Calculated properties

- Al2O6SrZr (space group P4/mmm, no. 123): DFT (PBE) volume 10.3 Å³ per atom
- 2H-CuO2Sc, -3% biaxial strain parallel to (0001): DFT (PBE) volume 12.5 Å³ per atom; vs measured: unstrained CuO2Sc (P63/mmc): volume 12.79 Å³/atom (250 K, diffraction)
- AlGaHfMoO8 (space group Cm, no. 8), +1.2% biaxial strain parallel to (010): DFT (PBEsol) volume 12.4 Å³ per atom
- Ba2NbSbTe6 (space group P-3m1, no. 164): DFT (PBEsol) volume 33.5 Å³ per atom
- Mo2NbW (space group Pm, no. 6), -3% biaxial strain parallel to (001): PET-OMAD-S (machine-learned potential) volume 15.5 Å³ per atom
- NbO6Sr2W (space group P4/m, no. 83), external pressure of 8 GPa: DFT (PBE) volume 12.6 Å³ per atom
- BNaSe2 (space group P3m1, no. 156): PET-OMAD-S (machine-learned potential) volume 20.6 Å³ per atom
- AgAlSSe (space group Cc, no. 9), -0.75% biaxial strain parallel to (010): DFT (PBE) volume 23.2 Å³ per atom
- As2MgSi (space group R-3m, no. 166): DFT (PBE) volume 19.5 Å³ per atom
- ordered Cd0.75Zn0.25S (space group Cm, no. 8), -1.2% strain applied along the [100] axis: optB88-vdW volume 24.5 Å³ per atom
- TiNb (space group Cmmm), +1% biaxial strain in the (010) plane: DFT (PBEsol) volume 17.2 Å³ per atom
- ordered K0.5Na0.5I (space group R-3m, no. 166), -3% biaxial strain parallel to (0001): DFT (r2SCAN) volume 37.4 Å³ per atom
- O6PbSnTi2 (space group P4/mmm, no. 123): DFT (PBEsol) volume 12.0 Å³ per atom
- S7SeSn3Ti (space group P3m1, no. 156), -4.5% strain applied along the [11-20] axis: rev-vdW-DF2 volume 22.0 Å³ per atom
- CdPbS2 (space group P-6m2, no. 187): rVV10 volume 31.9 Å³ per atom
- BSb2Sc (space group Amm2, no. 38): DFT (PBEsol) volume 20.6 Å³ per atom
- orthorhombic ZnGeN2 (space group Pna21), -2% biaxial strain in the (001) plane: PBE+D3 volume 11.3 Å³ per atom; vs measured: unstrained ZnGeN2 (Pna21): volume 11.40 Å³/atom (diffraction)
- Hf2NbO8Ti (space group P-4m2, no. 115): PET-OMat-S (machine-learned potential) volume 10.9 Å³ per atom
- CaSn2ZnO4 (space group P4mm): rev-vdW-DF2 volume 15.2 Å³ per atom
- NiTi2 (space group Fd-3m, no. 227), +2.4% strain applied along the [001] axis: PET-MAD-S 1.6 (machine-learned potential) volume 14.9 Å³ per atom; vs measured: unstrained NiTi2 (Fd-3m): volume 14.94 Å³/atom (diffraction)
- AgLiCl2 (space group R-3m): DFT (PBEsol) volume 18.5 Å³ per atom
- Mg2ZnO3 (space group C2/m): DFT (PBEsol) volume 9.5 Å³ per atom
- ordered K0.5Li0.5AuS (space group Amm2, no. 38), -0.8% biaxial strain parallel to (001): PET-MAD-S 1.6+D3(BJ) (machine-learned potential) volume 23.4 Å³ per atom
- Hf10Sb5V (space group I422, no. 97): DFT (PBE) volume 21.3 Å³ per atom